RbC8 (Fddd)
functional: r2SCAN+rVV10
crystal cohesive energy: 7.00 eV per atom

marcasite-type FeSe2
functional: PBE0
length of lattice vector a: 4.755 angstrom
lattice constant b: 5.781 angstrom
c-axis lattice parameter: 3.612 angstrom
measured: a = 4.788, b = 5.778, c = 3.582 Å (198 K, diffraction, on the paper's own axes)

CuNb2Se12Tl3 (P2_1/c, No. 14)
functional: r2SCANh
ΔEf: -0.6 eV per atom

olivine Co2O4Si
functional: r2SCAN+U
P-wave velocity: 7.09 km/s
transverse speed of sound: 3.71 km/s
T_Debye: 560 K
measured: longitudinal speed of sound = 7.004 km/s (olivine, single crystal, 298 K, Hill average of single-crystal constants, resonance), transverse speed of sound = 3.621 km/s (300 K, isotropic average from elastic moduli), Debye temperature = 551 K (olivine, 298 K, from elastic constants, from Hill average of measured single-crystal elastic constants, resonance)

monoclinic Cu2S3Sn
functional: DFT (LDA)
length of lattice vector a: 6.526 angstrom
lattice constant b: 11.296 angstrom
c-axis lattice parameter: 6.546 angstrom
unit cell parameter beta: 109.68 deg
measured: a = 6.65, b = 11.53, c = 6.66 Å (powder, on the paper's own axes)

fcc Au
functional: r2SCAN, at 300 K with vibrations
V/N: 18 Å^3/atom
measured: volume = 16.88 Å³/atom (293 K, diffraction)